{"compound": "Mg3Zn3S5Se", "space_group": "P1", "method": "r2SCAN", "hole mass (harmonic mean over directions) [m_e]": 0.576}
{"compound": "ThCr2Si2-type BaCu2S2", "method": "LDA", "volume [Å³/atom]": 17.9, "expt.": "BaCu2S2 (Pnma): volume 19.51 Å³/atom (diffraction)"}
{"compound": "CS2", "space_group": "P4_2/mnm", "system": "under an applied pressure of 0.5 GPa", "method": "rVV10", "electron effective mass [m_e]": 0.94}
{"compound": "BaSrHfS4", "space_group": "Cmmm", "system": "-0.5% (001) biaxial strain", "method": "HSE06", "remark": "doubtful", "electron effective mass [m_e]": 0.27}
{"compound": "NaCN", "space_group": "R3m", "method": "BEEF-vdW", "volume [Å³/atom]": 17.0}
{"compound": "rorisite (CaFCl)", "space_group": "P4/nmm", "system": "+2.4% (001) biaxial strain", "method": "HSE06", "calculated smallest direct gap [eV]": 7.281}
{"compound": "Tl2MnSnTe4", "space_group": "I-42m", "system": "+2% (001) biaxial strain", "method": "TPSS", "largest spin moment on one atom [μB]": 4.213}
{"compound": "CoAu3Sn4", "space_group": "P-3m1", "method": "PET-OMat-S (machine-learned potential)", "volume [Å³/atom]": 21.8}
{"compound": "Ti2Re2S7Te", "space_group": "Pm", "method": "rVV10", "density of states within about 0.4 eV of the Fermi level [states/eV per atom]": 0.333, "shear modulus (Hill average) [GPa]": 27.92, "Young's modulus (Hill average) [GPa]": 70.54, "Poisson's ratio (Hill average)": 0.263}
{"compound": "C5H9I4Hg2NO2", "space_group": "P1", "method": "HSE06+D3", "calculated smallest direct gap [eV]": 3.640}
{"compound": "CoNi5Si3", "space_group": "I-4m2", "method": "r2SCAN", "bulk modulus [GPa]": 190}
{"compound": "V3NbW2Ag2", "space_group": "Pmm2", "system": "under an applied pressure of 3 GPa", "method": "MACE-MPA-0 (machine-learned potential)", "volume [Å³/atom]": 15.7}